Relaxed structures from a DFT study of Co on Li's site in LiTaO3 (R3c)

They can include metastable forms and reference structures, such as a clean host or a free molecule. Learned potentials proposed many of the starting structures, and made any amorphous part.

A periodic cell (CoLi15O48Ta16, charge +2), relaxed in r2SCAN with forces of up to 0.18 eV/Å left:
80
Lattice="5.1374 -8.8982 0 -5.1374 -8.8982 0 -5.1374 -2.9661 -9.201" pbc="T T T"
Li -7.673 -16.27 -9.173
Li -2.618 -16.306 -9.174
Li -5.108 -11.911 -9.178
Co 0.004 -11.866 -8.846
Ta -5.138 -14.831 -8.483
Ta -7.633 -10.378 -8.519
Ta -2.606 -10.322 -8.516
Ta -5.168 -5.998 -8.52
O -4.281 -19.55 -7.625
O -1.476 -11.73 -7.621
O -4.511 -4.311 -7.625
O -4.129 -16.15 -7.526
O -6.784 -15.037 -7.528
O -1.651 -15.049 -7.527
O -4.492 -13.293 -7.533
O -6.689 -11.701 -7.523
O -4.166 -10.6 -7.505
O -7.095 -8.883 -7.508
O -1.927 -8.835 -7.533
O -4.144 -7.209 -7.507
Li -5.146 -17.777 -6.913
Li -2.575 -13.368 -6.913
Li -7.685 -13.343 -6.917
Li -5.134 -8.897 -6.789
Ta -2.591 -16.316 -6.169
Ta -5.121 -11.888 -6.168
Ta -2.557 -7.394 -6.169
Ta 0.001 -11.866 -6.077
O -3.606 -17.645 -5.227
O -3.21 -14.788 -5.206
O -6.132 -13.181 -5.2
O -0.967 -13.222 -5.198
O -3.464 -12.096 -5.222
O -5.754 -10.333 -5.242
O -0.686 -10.344 -5.202
O -3.577 -8.716 -5.237
O -6.071 -7.636 -5.235
O -0.928 -7.618 -5.2
O -3.199 -5.846 -5.23
O -3.476 -3.125 -5.199
Li -2.528 -19.229 -4.565
Li -5.135 -14.828 -4.617
Li -2.629 -10.376 -4.562
Li -5.107 -5.986 -4.565
Ta -2.562 -13.372 -3.865
Ta -5.138 -8.899 -3.892
Ta -0.02 -8.893 -3.867
Ta -2.554 -4.434 -3.865
O -1.656 -18.012 -2.954
O -4.118 -10.223 -2.952
O -4.493 -7.349 -2.957
O -1.574 -14.688 -2.877
O -4.213 -13.565 -2.908
O 0.941 -13.557 -2.9
O -1.937 -11.829 -2.904
O 0.999 -10.202 -2.899
O -1.657 -9.088 -2.879
O 0.636 -7.363 -2.909
O -1.556 -5.763 -2.906
O -1.901 -2.913 -2.885
Li -2.595 -7.383 -2.351
Li -2.576 -16.352 -2.342
Li -5.097 -11.852 -2.349
Li 0.001 -11.864 -2.242
Ta 0.029 -14.841 -1.586
Ta -2.586 -10.403 -1.59
Ta 2.563 -10.355 -1.588
Ta 0.003 -5.935 -1.621
O 1.934 -8.806 -0.654
O -0.865 -16.272 -0.56
O -0.618 -13.321 -0.617
O -3.606 -11.721 -0.649
O 1.58 -11.672 -0.612
O -0.952 -10.592 -0.612
O -3.382 -8.907 -0.562
O -1.001 -7.283 -0.63
O -3.455 -6.159 -0.648
O 1.669 -6.125 -0.626
O -0.664 -4.387 -0.632
O -0.886 -1.516 -0.559

A periodic cell (CoLi15O48Ta16, charge +2, atomic moments summing to 2 μB), relaxed in r2SCAN with forces of up to 0.17 eV/Å left:
80
Lattice="5.1374 -8.8982 0 -5.1374 -8.8982 0 -5.1374 -2.9661 -9.201" pbc="T T T"
Li -7.675 -16.278 -9.177
Li -2.619 -16.309 -9.172
Li -5.121 -11.905 -9.169
Co -0.012 -11.886 -8.953
Ta -5.137 -14.831 -8.475
Ta -7.639 -10.364 -8.488
Ta -2.619 -10.335 -8.494
Ta -5.179 -6.019 -8.536
O -4.527 -4.289 -7.675
O -4.242 -19.516 -7.572
O -1.51 -11.705 -7.577
O -4.125 -16.147 -7.52
O -6.787 -15.036 -7.527
O -1.65 -15.038 -7.523
O -4.492 -13.292 -7.527
O -6.687 -11.699 -7.515
O -4.191 -10.588 -7.503
O -7.069 -8.859 -7.506
O -1.927 -8.837 -7.531
O -4.144 -7.21 -7.508
Li -5.136 -17.777 -6.915
Li -2.575 -13.357 -6.899
Li -7.692 -13.339 -6.929
Li -5.134 -8.892 -6.782
Ta -2.584 -16.312 -6.165
Ta -5.125 -11.887 -6.164
Ta -2.558 -7.399 -6.172
Ta -0.002 -11.845 -6.09
O -3.597 -17.639 -5.221
O -3.207 -14.781 -5.206
O -6.13 -13.186 -5.198
O -0.964 -13.211 -5.205
O -3.469 -12.091 -5.216
O -5.756 -10.332 -5.234
O -0.684 -10.334 -5.198
O -3.577 -8.717 -5.235
O -6.067 -7.63 -5.226
O -0.925 -7.612 -5.199
O -3.204 -5.85 -5.235
O -3.481 -3.142 -5.206
Li -5.128 -14.823 -4.612
Li -2.625 -10.376 -4.563
Li -7.671 -10.34 -4.58
Li -5.109 -5.976 -4.567
Ta -2.561 -13.37 -3.867
Ta -5.141 -8.899 -3.886
Ta -0.022 -8.882 -3.875
Ta -2.548 -4.445 -3.873
O -1.658 -18.014 -2.948
O -1.569 -14.685 -2.877
O -4.21 -13.563 -2.906
O 0.942 -13.563 -2.9
O -1.927 -11.827 -2.911
O -4.118 -10.218 -2.942
O 0.991 -10.21 -2.909
O -1.649 -9.088 -2.887
O -4.489 -7.355 -2.946
O 0.65 -7.365 -2.907
O -1.554 -5.772 -2.907
O -1.911 -2.92 -2.895
Li -5.103 -11.854 -2.359
Li -2.567 -16.347 -2.336
Li -2.587 -7.394 -2.327
Li -0.006 -11.873 -2.246
Ta 0.038 -14.829 -1.596
Ta -2.571 -10.406 -1.592
Ta 2.527 -10.366 -1.606
Ta 0.01 -5.951 -1.618
O -0.875 -16.285 -0.574
O -0.622 -13.328 -0.611
O -3.602 -11.713 -0.644
O 1.566 -11.688 -0.619
O -0.941 -10.6 -0.613
O -3.306 -8.887 -0.582
O 1.933 -8.822 -0.635
O -0.996 -7.272 -0.617
O -3.464 -6.156 -0.631
O 1.673 -6.131 -0.623
O -0.668 -4.399 -0.632
O -0.918 -1.577 -0.584

A periodic cell (CoLi15O48Ta16, charge +2, atomic moments summing to 3.9 μB), relaxed in r2SCAN with forces of up to 0.49 eV/Å left:
80
Lattice="5.1374 -8.8982 0 -5.1374 -8.8982 0 -5.1374 -2.9661 -9.201" pbc="T T T"
Li -7.677 -16.296 -9.167
Li -2.604 -16.302 -9.17
Li -5.127 -11.905 -9.187
Co 0.02 -11.802 -9.036
Ta -5.134 -14.828 -8.469
Ta -7.621 -10.355 -8.492
Ta -2.647 -10.343 -8.477
Ta -5.165 -6.003 -8.515
O -4.226 -19.524 -7.574
O -1.54 -11.694 -7.553
O -4.544 -4.313 -7.63
O -4.123 -16.151 -7.522
O -6.782 -15.035 -7.518
O -1.649 -15.038 -7.521
O -4.489 -13.286 -7.526
O -6.698 -11.71 -7.515
O -4.223 -10.576 -7.497
O -7.054 -8.856 -7.507
O -1.925 -8.842 -7.537
O -4.138 -7.221 -7.505
Li -5.132 -17.785 -6.91
Li -7.715 -13.346 -6.921
Li -2.57 -13.348 -6.905
Li -5.136 -8.881 -6.78
Ta -2.581 -16.312 -6.165
Ta -5.135 -11.883 -6.158
Ta -2.557 -7.408 -6.169
Ta -0.01 -11.865 -6.092
O -3.59 -17.64 -5.225
O -3.213 -14.782 -5.203
O -6.135 -13.199 -5.2
O -0.984 -13.218 -5.203
O -3.481 -12.087 -5.213
O -5.77 -10.339 -5.225
O -0.67 -10.333 -5.204
O -3.578 -8.728 -5.234
O -6.066 -7.631 -5.225
O -0.922 -7.619 -5.204
O -3.207 -5.866 -5.225
O -3.485 -3.16 -5.212
Li -2.55 -19.248 -4.579
Li -5.132 -14.837 -4.603
Li -2.611 -10.376 -4.572
Li -5.116 -5.976 -4.593
Ta -2.571 -13.375 -3.871
Ta -5.138 -8.9 -3.88
Ta -0.014 -8.888 -3.873
Ta -2.539 -4.446 -3.887
O -1.65 -18.006 -2.935
O -1.576 -14.688 -2.876
O -4.215 -13.555 -2.906
O 0.931 -13.55 -2.902
O -1.919 -11.829 -2.914
O -4.118 -10.224 -2.937
O 1.003 -10.205 -2.907
O -1.646 -9.096 -2.89
O -4.491 -7.357 -2.938
O 0.64 -7.357 -2.914
O -1.563 -5.767 -2.903
O -1.918 -2.918 -2.908
Li -5.123 -11.847 -2.329
Li 0.008 -11.845 -2.252
Li -2.578 -7.408 -2.322
Li 2.552 -7.444 -2.333
Ta 0.056 -14.783 -1.628
Ta -2.557 -10.434 -1.609
Ta 2.546 -10.372 -1.603
Ta 0.008 -5.938 -1.606
O -0.879 -16.275 -0.572
O -0.628 -13.323 -0.61
O -3.579 -11.713 -0.623
O 1.572 -11.687 -0.616
O -0.932 -10.6 -0.616
O -3.305 -8.888 -0.597
O 1.946 -8.824 -0.63
O -0.996 -7.275 -0.625
O -3.478 -6.156 -0.622
O 1.668 -6.136 -0.625
O -0.659 -4.393 -0.629
O -0.893 -1.598 -0.615

A periodic cell (CoLi15O48Ta16, charge +4, atomic moments summing to 1.9 μB), relaxed in r2SCAN with forces of up to 0.12 eV/Å left:
80
Lattice="5.1374 -8.8982 0 -5.1374 -8.8982 0 -5.1374 -2.9661 -9.201" pbc="T T T"
Li -5.16 -11.808 -9.18
Li -2.618 -7.457 -9.171
Li -7.644 -7.428 -9.163
Ta -5.135 -14.831 -8.466
Ta -2.581 -10.454 -8.431
Ta -7.774 -10.357 -8.441
Ta -5.087 -5.881 -8.437
Li -5.142 -8.883 -7.694
O -6.764 -15.049 -7.451
O -1.61 -15.012 -7.492
O -4.511 -13.312 -7.451
O -6.74 -11.685 -7.501
O -4.229 -10.602 -7.487
O -1.913 -8.902 -7.507
O -7.081 -8.842 -7.497
O -4.113 -7.245 -7.497
O -4.207 -19.425 -7.377
O -4.133 -16.133 -7.45
O -1.634 -11.729 -7.37
O -4.432 -4.442 -7.371
Li -2.589 -13.378 -6.861
Li -7.669 -13.347 -6.872
Li -0.014 -8.87 -6.858
Ta -2.598 -16.301 -6.204
Ta -5.141 -11.9 -6.205
Ta -0.006 -11.871 -6.236
Ta -2.538 -7.398 -6.213
O -3.206 -14.754 -5.207
O -6.166 -13.209 -5.212
O -3.49 -8.815 -5.151
O -0.904 -7.646 -5.2
O -3.524 -17.578 -5.145
O -1.006 -13.107 -5.076
O -3.57 -12.059 -5.139
O -5.887 -10.372 -5.141
O -0.564 -10.372 -5.078
O -6.035 -7.522 -5.148
O -3.187 -5.961 -5.146
O -3.56 -3.217 -5.075
Li -2.464 -10.476 -4.729
Li 2.437 -10.417 -4.727
Li -5.107 -5.801 -4.73
Li -5.135 -14.837 -4.61
Ta -5.13 -8.9 -4.214
Ta -2.616 -13.409 -3.875
Ta -0.03 -8.834 -3.872
Ta -2.492 -4.455 -3.889
Li 0.002 -11.847 -3.356
O 0.917 -13.624 -2.915
O -4.229 -13.548 -2.859
O -1.995 -11.767 -2.922
O 1.09 -10.181 -2.91
O 0.654 -7.349 -2.87
O -1.56 -5.781 -2.861
O -1.6 -14.669 -2.812
O -1.621 -9.08 -2.813
O -1.908 -2.953 -2.826
O -1.441 -17.945 -2.683
O -4.287 -10.079 -2.69
O -4.538 -7.55 -2.689
Li -2.54 -7.384 -2.272
Li 2.522 -7.411 -2.284
Li 0.01 -2.996 -2.262
Ta 0.02 -14.676 -1.601
Ta -2.46 -10.461 -1.585
Ta 2.463 -10.451 -1.587
Ta -0.005 -5.932 -1.562
Co -5.137 -8.878 -1.469
O -0.841 -16.401 -0.617
O -3.548 -11.674 -0.566
O -3.466 -8.878 -0.642
O 1.952 -8.888 -0.573
O -1.055 -7.221 -0.553
O -3.54 -6.133 -0.56
O -0.804 -1.459 -0.606
O -0.697 -13.337 -0.5
O 1.617 -11.73 -0.505
O -0.93 -10.538 -0.502
O 1.639 -6.203 -0.546
O -0.59 -4.376 -0.55

A periodic cell (CoLi15O48Ta16, atomic moments summing to 2 μB), relaxed in r2SCAN with forces of up to 0.15 eV/Å left:
80
Lattice="5.1374 -8.8982 0 -5.1374 -8.8982 0 -5.1374 -2.9661 -9.201" pbc="T T T"
Li -5.138 -11.86 -9.177
Li -7.697 -7.416 -9.177
Li -2.565 -7.421 -9.177
Co 0.008 -11.852 -8.87
Ta -5.138 -14.831 -8.5
Ta -7.724 -10.381 -8.495
Ta -2.566 -10.396 -8.493
Ta -5.126 -5.92 -8.491
O -4.228 -19.406 -7.471
O -4.124 -16.139 -7.53
O -6.778 -15.05 -7.532
O -1.63 -15.021 -7.523
O -4.505 -13.294 -7.537
O -1.618 -11.75 -7.478
O -6.722 -11.697 -7.522
O -4.218 -10.591 -7.533
O -1.915 -8.866 -7.529
O -7.062 -8.843 -7.536
O -4.127 -7.255 -7.529
O -4.413 -4.427 -7.478
Li -5.138 -8.897 -6.884
Li -2.598 -13.377 -6.847
Li -0.011 -8.851 -6.842
Li -2.526 -4.461 -6.847
Ta -2.558 -16.325 -6.198
Ta -5.135 -11.859 -6.196
Ta 0.001 -11.866 -6.155
Ta -2.577 -7.423 -6.195
O -3.575 -17.624 -5.223
O -3.205 -14.779 -5.238
O -6.142 -13.186 -5.235
O -0.99 -13.201 -5.198
O -3.499 -12.079 -5.221
O -5.779 -10.327 -5.235
O -0.66 -10.337 -5.197
O -3.572 -8.742 -5.23
O -6.054 -7.621 -5.228
O -0.92 -7.627 -5.232
O -3.194 -5.885 -5.226
O -3.483 -3.153 -5.195
Li -2.583 -10.387 -4.569
Li 2.575 -10.362 -4.574
Li -5.12 -5.944 -4.574
Li 0.005 -5.932 -4.58
Ta -2.567 -13.36 -3.889
Ta -5.138 -8.899 -3.889
Ta -0.009 -8.896 -3.886
Ta -2.562 -4.442 -3.887
O -1.652 -18 -2.939
O -1.572 -14.679 -2.914
O -4.21 -13.562 -2.921
O 0.928 -13.553 -2.929
O -1.924 -11.819 -2.931
O -4.13 -10.227 -2.938
O 1.004 -10.214 -2.925
O -1.651 -9.092 -2.915
O -4.484 -7.36 -2.943
O 0.638 -7.364 -2.925
O -1.558 -5.762 -2.919
O -1.907 -2.917 -2.919
Li 0.001 -11.863 -2.283
Li -2.56 -7.397 -2.292
Li 2.558 -7.418 -2.286
Li 0.016 -2.975 -2.282
Ta 0.009 -14.828 -1.601
Ta -2.565 -10.395 -1.603
Ta 2.564 -10.382 -1.599
Ta 0 -5.935 -1.577
O -0.988 -16.152 -0.632
O -0.639 -13.299 -0.635
O -3.575 -11.713 -0.638
O 1.571 -11.703 -0.63
O -0.924 -10.587 -0.63
O -3.216 -8.862 -0.632
O 1.924 -8.841 -0.64
O -1.008 -7.251 -0.62
O -3.482 -6.135 -0.635
O 1.648 -6.145 -0.617
O -0.633 -4.396 -0.622
O -0.926 -1.674 -0.624

A periodic cell (CoLi15O48Ta16, charge +1, atomic moments summing to 2.9 μB), relaxed in r2SCAN with forces of up to 0.29 eV/Å left:
80
Lattice="5.1374 -8.8982 0 -5.1374 -8.8982 0 -5.1374 -2.9661 -9.201" pbc="T T T"
Li -7.686 -16.304 -9.169
Li -2.582 -16.305 -9.168
Li -5.129 -11.885 -9.175
Co 0.01 -11.857 -9.101
Ta -5.137 -14.831 -8.476
Ta -7.662 -10.361 -8.485
Ta -2.61 -10.355 -8.482
Ta -5.144 -5.982 -8.488
O -4.229 -19.502 -7.561
O -1.547 -11.708 -7.553
O -4.498 -4.372 -7.569
O -4.128 -16.151 -7.52
O -6.784 -15.039 -7.521
O -1.646 -15.038 -7.519
O -4.494 -13.291 -7.527
O -6.702 -11.701 -7.515
O -4.214 -10.584 -7.508
O -7.057 -8.85 -7.514
O -1.924 -8.844 -7.526
O -4.134 -7.249 -7.505
Li -2.574 -13.348 -6.891
Li 0.003 -8.893 -6.89
Li -2.568 -4.45 -6.889
Li -5.136 -8.896 -6.815
Ta -2.575 -16.315 -6.173
Ta -5.134 -11.875 -6.171
Ta -2.559 -7.415 -6.171
Ta -0.001 -11.869 -6.128
O -3.578 -17.641 -5.224
O -3.213 -14.781 -5.216
O -6.136 -13.191 -5.211
O -0.992 -13.204 -5.214
O -3.484 -12.078 -5.219
O -5.772 -10.332 -5.224
O -0.656 -10.333 -5.219
O -3.571 -8.732 -5.221
O -6.062 -7.625 -5.22
O -0.916 -7.617 -5.212
O -3.206 -5.872 -5.226
O -3.484 -3.159 -5.213
Li -2.554 -19.261 -4.573
Li -2.588 -10.379 -4.567
Li -5.122 -5.955 -4.575
Li 0.005 -5.931 -4.586
Ta -2.575 -13.361 -3.879
Ta -5.137 -8.899 -3.881
Ta -0.008 -8.889 -3.882
Ta -2.556 -4.449 -3.878
O -1.648 -18.002 -2.924
O -1.57 -14.671 -2.903
O -4.216 -13.555 -2.914
O 0.927 -13.547 -2.919
O -1.92 -11.82 -2.925
O -4.128 -10.221 -2.924
O 1 -10.216 -2.918
O -1.644 -9.1 -2.911
O -4.492 -7.36 -2.928
O 0.645 -7.363 -2.917
O -1.564 -5.769 -2.909
O -1.918 -2.917 -2.915
Li -5.13 -11.857 -2.299
Li 0 -11.859 -2.263
Li -2.575 -7.417 -2.292
Li 2.57 -7.424 -2.289
Ta 0.024 -14.806 -1.6
Ta -2.554 -10.415 -1.602
Ta 2.542 -10.383 -1.599
Ta 0 -5.936 -1.592
O -0.968 -16.162 -0.607
O -0.636 -13.296 -0.623
O -3.575 -11.708 -0.623
O 1.569 -11.699 -0.617
O -0.921 -10.591 -0.62
O -3.229 -8.866 -0.623
O 1.932 -8.835 -0.631
O -0.996 -7.265 -0.62
O -3.48 -6.142 -0.623
O 1.654 -6.132 -0.62
O -0.646 -4.397 -0.622
O -0.924 -1.659 -0.614

A periodic cell (CoLi15O48Ta16, charge +3, atomic moments summing to 1 μB), relaxed in r2SCAN with forces of up to 0.12 eV/Å left:
80
Lattice="5.1374 -8.8982 0 -5.1374 -8.8982 0 -5.1374 -2.9661 -9.201" pbc="T T T"
Li -5.157 -11.808 -9.175
Li -2.618 -7.455 -9.166
Li -7.644 -7.431 -9.159
Ta -5.136 -14.831 -8.473
Ta -2.548 -10.455 -8.461
Ta -7.787 -10.37 -8.462
Ta -5.096 -5.866 -8.462
Li -5.138 -8.887 -7.691
O -1.606 -15.012 -7.494
O -4.515 -13.314 -7.451
O -6.742 -11.678 -7.499
O -4.214 -10.609 -7.496
O -1.918 -8.9 -7.504
O -7.083 -8.842 -7.503
O -4.114 -7.239 -7.502
O -4.207 -19.422 -7.375
O -4.133 -16.128 -7.448
O -6.763 -15.049 -7.449
O -1.629 -11.732 -7.374
O -4.431 -4.439 -7.38
Li -2.591 -13.38 -6.858
Li -7.666 -13.346 -6.869
Li -0.016 -8.865 -6.855
Ta -2.588 -16.307 -6.209
Ta -5.138 -11.887 -6.214
Ta -0.004 -11.872 -6.235
Ta -2.549 -7.402 -6.219
O -3.52 -17.583 -5.152
O -3.197 -14.753 -5.209
O -6.17 -13.198 -5.212
O -0.908 -7.651 -5.204
O -3.193 -5.96 -5.151
O -1.003 -13.108 -5.081
O -3.566 -12.052 -5.149
O -5.884 -10.369 -5.139
O -0.565 -10.374 -5.081
O -3.494 -8.814 -5.149
O -6.035 -7.528 -5.144
O -3.56 -3.216 -5.078
Li 0.026 -14.706 -4.718
Li -2.465 -10.47 -4.716
Li 2.442 -10.42 -4.711
Li -5.134 -14.835 -4.615
Ta -5.129 -8.903 -4.192
Ta -2.617 -13.397 -3.872
Ta -0.02 -8.838 -3.87
Ta -2.501 -4.462 -3.882
Li 0.003 -11.851 -3.343
O 0.915 -13.64 -2.912
O -4.237 -13.543 -2.866
O -2 -11.76 -2.921
O 1.092 -10.178 -2.911
O 0.667 -7.346 -2.878
O -1.561 -5.794 -2.868
O -1.602 -14.65 -2.82
O -1.608 -9.084 -2.819
O -1.92 -2.959 -2.828
O -1.454 -17.941 -2.68
O -4.285 -10.092 -2.688
O -4.532 -7.556 -2.691
Li -2.544 -7.401 -2.264
Li 2.54 -7.401 -2.273
Li -0.001 -2.99 -2.257
Ta 0.008 -14.707 -1.579
Ta -2.478 -10.443 -1.572
Ta 2.478 -10.442 -1.567
Ta -0.004 -5.936 -1.564
Co -5.141 -8.885 -1.468
O -0.883 -16.344 -0.625
O -3.532 -11.687 -0.562
O -3.415 -8.851 -0.634
O 1.923 -8.893 -0.567
O -1.043 -7.223 -0.554
O -3.53 -6.11 -0.556
O -0.592 -4.388 -0.551
O -0.834 -1.521 -0.612
O -0.698 -13.338 -0.5
O 1.614 -11.734 -0.506
O -0.932 -10.536 -0.5
O 1.637 -6.194 -0.55

A periodic cell (CoLi15O48Ta16, charge +6), relaxed in r2SCAN with forces of up to 0.11 eV/Å left:
80
Lattice="5.1374 -8.8982 0 -5.1374 -8.8982 0 -5.1374 -2.9661 -9.201" pbc="T T T"
Li -5.179 -11.831 -9.16
Li -7.656 -7.41 -9.155
Li -2.601 -7.445 -9.17
Ta -5.138 -14.833 -8.461
Ta -7.744 -10.353 -8.409
Ta -2.586 -10.433 -8.407
Ta -5.092 -5.897 -8.419
Li -5.135 -8.88 -7.691
O -4.119 -16.137 -7.462
O -6.766 -15.054 -7.451
O -1.612 -15.011 -7.477
O -4.512 -13.305 -7.46
O -6.736 -11.702 -7.494
O -4.224 -10.602 -7.473
O -1.907 -8.892 -7.488
O -7.077 -8.843 -7.487
O -4.11 -7.241 -7.489
O -4.201 -19.423 -7.358
O -4.44 -4.449 -7.352
O -1.64 -11.725 -7.348
Li -5.141 -17.754 -6.884
Li -7.67 -13.36 -6.896
Li -2.602 -13.377 -6.89
Ta -2.606 -16.291 -6.192
Ta -5.143 -11.913 -6.199
Ta -0.005 -11.863 -6.24
Ta -2.531 -7.393 -6.198
O -3.218 -14.759 -5.197
O -6.165 -13.211 -5.204
O -0.902 -7.636 -5.19
O -3.535 -17.583 -5.14
O -1.006 -13.109 -5.064
O -3.568 -12.072 -5.129
O -5.876 -10.379 -5.139
O -0.57 -10.376 -5.063
O -3.49 -8.803 -5.146
O -6.044 -7.537 -5.146
O -3.183 -5.951 -5.134
O -3.569 -3.213 -5.055
Li -2.481 -10.47 -4.864
Li -5.107 -5.822 -4.897
Li -2.69 -19.309 -4.808
Li 0 -5.936 -4.602
Ta -5.129 -8.906 -4.206
Ta -2.613 -13.41 -3.893
Ta -0.022 -8.823 -3.884
Ta -2.493 -4.46 -3.896
Li 0.007 -11.848 -3.357
O 0.937 -13.605 -2.878
O -1.977 -11.79 -2.901
O 1.063 -10.181 -2.894
O 0.652 -7.35 -2.859
O -1.553 -5.771 -2.852
O -1.607 -14.688 -2.812
O -4.213 -13.555 -2.841
O -1.624 -9.05 -2.794
O -1.889 -2.946 -2.819
O -1.435 -17.964 -2.664
O -4.269 -10.071 -2.672
O -4.562 -7.571 -2.665
Li -5.105 -11.898 -2.293
Li -2.55 -7.357 -2.301
Li 2.513 -7.426 -2.306
Ta -0.016 -14.671 -1.639
Ta 2.455 -10.472 -1.627
Ta -2.434 -10.446 -1.644
Ta 0 -5.929 -1.572
Co -5.138 -8.887 -1.437
O -0.813 -16.41 -0.584
O -3.581 -11.622 -0.567
O -3.529 -8.887 -0.591
O 2.013 -8.86 -0.588
O -3.56 -6.213 -0.576
O -0.813 -1.426 -0.592
O -0.683 -13.351 -0.493
O 1.618 -11.712 -0.499
O -0.947 -10.553 -0.503
O -1.066 -7.219 -0.543
O 1.633 -6.205 -0.525
O -0.579 -4.368 -0.543

A periodic cell (CoLi15O48Ta16, charge +6, atomic moments summing to 3.6 μB), relaxed in r2SCAN with forces of up to 0.12 eV/Å left:
80
Lattice="5.1374 -8.8982 0 -5.1374 -8.8982 0 -5.1374 -2.9661 -9.201" pbc="T T T"
Li -5.117 -11.917 -9.183
Co 0.004 -11.874 -8.87
Ta -5.13 -14.811 -8.478
Ta -7.583 -10.347 -8.491
Ta -2.66 -10.291 -8.488
Ta -5.161 -6.057 -8.506
O -4.284 -19.601 -7.624
O -1.433 -11.709 -7.624
O -4.553 -4.293 -7.624
O -4.126 -16.154 -7.533
O -6.783 -15.024 -7.519
O -1.647 -15.038 -7.499
O -4.48 -13.283 -7.526
O -6.693 -11.708 -7.509
O -4.178 -10.592 -7.481
O -7.083 -8.875 -7.479
O -1.911 -8.831 -7.526
O -4.145 -7.24 -7.494
Li -5.146 -17.795 -6.978
Li -2.564 -13.35 -6.954
Li -7.688 -13.322 -6.942
Li -5.153 -8.921 -6.774
Ta -2.636 -16.298 -6.195
Ta -5.105 -11.905 -6.163
Ta -2.55 -7.343 -6.2
Ta -0.001 -11.869 -6.012
O -3.652 -17.63 -5.235
O -3.238 -14.803 -5.177
O -6.119 -13.184 -5.177
O -0.961 -13.245 -5.173
O -3.452 -12.115 -5.202
O -5.717 -10.328 -5.234
O -0.708 -10.349 -5.168
O -3.601 -8.684 -5.237
O -6.113 -7.655 -5.204
O -0.971 -7.619 -5.155
O -3.194 -5.825 -5.226
O -3.466 -3.109 -5.173
Li -2.653 -10.377 -4.681
Li -7.654 -10.318 -4.674
Li -5.102 -6.004 -4.641
Li -0.014 -5.93 -4.599
Ta -2.581 -13.428 -3.889
Ta -5.13 -8.91 -3.866
Ta -0.061 -8.865 -3.871
Ta -2.499 -4.416 -3.887
O -4.477 -7.35 -2.958
O -1.652 -17.992 -2.939
O -4.2 -13.573 -2.882
O 0.962 -13.529 -2.876
O -1.911 -11.866 -2.875
O -4.104 -10.232 -2.944
O 0.987 -10.2 -2.884
O 0.619 -7.369 -2.89
O -1.551 -5.746 -2.89
O -1.874 -2.898 -2.859
O -1.576 -14.716 -2.847
O -1.669 -9.076 -2.833
Li -2.611 -16.344 -2.403
Li -5.084 -11.88 -2.441
Li -2.572 -7.355 -2.415
Li 0.013 -11.868 -2.248
Ta 0.074 -14.753 -1.686
Ta -2.528 -10.501 -1.682
Ta 2.483 -10.359 -1.671
Ta 0.002 -5.933 -1.622
O -0.596 -13.329 -0.606
O -3.632 -11.664 -0.613
O 1.594 -11.655 -0.598
O -0.959 -10.593 -0.597
O 2.018 -8.8 -0.633
O -1.016 -7.284 -0.619
O -3.499 -6.234 -0.618
O 1.676 -6.133 -0.615
O -0.672 -4.374 -0.62
O -0.774 -16.387 -0.505
O -3.533 -8.933 -0.504
O -0.83 -1.391 -0.51
Li -2.513 -13.317 -0.005
Li 2.504 -13.339 -0.011

A periodic cell (CoLi15O48Ta16, charge +5, atomic moments summing to 2.8 μB), relaxed in r2SCAN with forces of up to 0.16 eV/Å left:
80
Lattice="5.1374 -8.8982 0 -5.1374 -8.8982 0 -5.1374 -2.9661 -9.201" pbc="T T T"
Li -5.164 -11.814 -9.171
Li -2.606 -7.459 -9.167
Li -7.646 -7.42 -9.167
Ta -5.136 -14.832 -8.462
Ta -2.592 -10.445 -8.409
Ta -7.753 -10.329 -8.407
Ta -5.073 -5.916 -8.408
Li -5.136 -8.891 -7.65
O -4.127 -16.136 -7.456
O -6.77 -15.052 -7.456
O -1.61 -15.003 -7.492
O -4.511 -13.311 -7.455
O -6.744 -11.689 -7.498
O -4.231 -10.607 -7.48
O -1.908 -8.9 -7.496
O -7.067 -8.827 -7.486
O -4.108 -7.26 -7.489
O -4.201 -19.422 -7.37
O -1.63 -11.731 -7.373
O -4.434 -4.442 -7.377
Li -2.591 -13.374 -6.871
Li -7.671 -13.348 -6.878
Li -0.012 -8.867 -6.87
Ta -2.606 -16.288 -6.193
Ta -5.142 -11.914 -6.199
Ta -0.006 -11.869 -6.241
Ta -2.526 -7.395 -6.199
O -3.218 -14.751 -5.206
O -6.164 -13.215 -5.208
O -3.492 -8.81 -5.153
O -0.896 -7.631 -5.199
O -6.038 -7.522 -5.15
O -3.527 -17.573 -5.135
O -1.004 -13.108 -5.075
O -3.571 -12.063 -5.132
O -5.888 -10.375 -5.148
O -0.569 -10.369 -5.08
O -3.18 -5.957 -5.135
O -3.561 -3.217 -5.07
Li -2.471 -10.475 -4.767
Li 2.437 -10.415 -4.759
Li -5.102 -5.805 -4.766
Li 0.002 -5.931 -4.583
Ta -5.135 -8.904 -4.217
Ta -2.614 -13.42 -3.887
Ta -0.042 -8.823 -3.885
Ta -2.485 -4.448 -3.891
Li 0.004 -11.859 -3.386
O -4.215 -13.561 -2.851
O 0.925 -13.618 -2.911
O -1.978 -11.783 -2.921
O 1.056 -10.19 -2.914
O 0.642 -7.356 -2.86
O -1.555 -5.766 -2.852
O -1.598 -14.682 -2.813
O -1.638 -9.066 -2.807
O -1.893 -2.937 -2.819
O -1.445 -17.946 -2.681
O -4.28 -10.078 -2.687
O -4.548 -7.576 -2.679
Li -2.544 -7.355 -2.295
Li 2.509 -7.416 -2.295
Li 0.034 -3.014 -2.287
Ta 0.012 -14.665 -1.621
Ta -2.435 -10.476 -1.623
Ta 2.421 -10.454 -1.623
Ta -0.003 -5.934 -1.556
Co -5.139 -8.897 -1.449
O -0.817 -16.413 -0.608
O -3.57 -11.632 -0.568
O -3.53 -8.885 -0.612
O 1.991 -8.884 -0.575
O -3.552 -6.18 -0.57
O -0.583 -4.363 -0.55
O -0.793 -1.407 -0.612
O -0.69 -13.342 -0.501
O 1.614 -11.725 -0.51
O -0.932 -10.543 -0.507
O -1.063 -7.221 -0.545
O 1.644 -6.21 -0.539
